Simulation summary

Compound	Symmetry	Case	experiment	Method	Remark	Volume [Å³ per atom]
alpha-PbO2-type titanium dioxide	-	-1.5% biaxial strain in the (010) plane	unstrained TiO2 (P42/mnm): volume 10.39 Å³/atom (diffraction)	Buckingham (force field)	-	9.8
HfSn3O8	Cmmm	-1.5% biaxial strain in the (001) plane	-	SevenNet-0 (machine-learned potential)	-	12.4
SnPbGe₂	P-4m2	-2% uniaxial strain along [001]	-	DFT (PBEsol)	-	29.7
SrSc₂NbO₆	R32	-	-	r²SCAN+SOC	-	12.7
Au (gold)	-	-	volume 16.88 Å³/atom (293 K, diffraction)	DFT (PBE)	-	18.0
Pd₃PtGe₂V₂	Pm	-	-	DFT (PBEsol)	-	14.3
La₂FeAlO₆	Fm-3m	at 3 GPa	-	PBE+U	doubtful	11.4
ordered SnSe₀.₅Te₀.₅	R-3m	-	-	PET-OMat-S (machine-learned potential)	-	30.2
W3MoSi8	C2/m	at 5 GPa	-	DFT (PBEsol)	-	13.1
zircon-type ZrSiO₄	-	+1% biaxial strain in the (100) plane	unstrained ZrSiO4 (I41/amd): volume 10.86 Å³/atom (diffraction)	rigid-ion Morse (force field)	-	11.1
TiMo	R-3m	at 6 GPa	-	AM05	-	15.2
MnNiC₂O₆	R-3	-	-	PET-OMat-S (machine-learned potential)	-	10.0
Co₂Al₅	P6₃/mmc	+1.5% biaxial strain in the (0001) plane	unstrained Co2Al5 (P63/mmc): volume 13.67 Å³/atom (diffraction)	DFT (PBEsol)	-	13.8
Cr₃PbP	P-42₁m	-	-	DFT (PBEsol)	doubtful	15.2
TiTaSe₄	Cmmm	-	-	MACE-MPA-0 (machine-learned potential)	-	23.7
CoNiSi4	P4/mmm	-1.5% uniaxial strain along [100]	-	MACE-MPA-0 (machine-learned potential)	-	13.1
EuGa₂As₂	P2/m	-	-	PBE+U	-	24.8
TaWSe₂Te₂	P3m1	-	-	PBE+D3(BJ)	-	22.6
Zr₂MoN₃	P-3m1	-	-	SevenNet-0 (machine-learned potential)	-	11.5
Ga₅AlSb₆	P3m1	-	-	DFT (PBE)	-	30.1
GeSi2	I4/mmm	-	-	DFT-LDA	-	15.9
RhCu₂	I4/mmm	-	-	PET-OMat-S (machine-learned potential)	-	12.7
VBC	P-6m2	+1.2% biaxial strain in the (11-20) plane	-	DFT-LDA	-	7.4
CdI2-type tin diselenide	-	-	volume 25.74 Å³/atom (diffraction)	DFT-LDA	-	24.7
Ti₃Pt₃GeSi₂	P-6	-	-	MACE-MPA-0 (machine-learned potential)	-	15.2
Mn2GeMoO7	Cm	-2% biaxial strain in the (001) plane	-	PET-OMat-S (machine-learned potential)	-	13.5
ordered In₀.₅Ga₀.₅Te	I222	-	-	WC	-	29.3
Ag3Cu3AlSn	Pm	-	-	DFT (PBE)	-	16.1
W₃ZrSi₅	Cm	-	-	DFT-LDA	-	14.6
InAlNSb	P3m1	-	-	PET-OMAD-S (machine-learned potential)	-	21.4
Gd₂CoGa₄Al₄	P4/mmm	-	-	DFT (PBE)	-	18.4
TiWCN	P3m1	-2% uniaxial strain along [0001]	-	DFT-LDA	-	9.7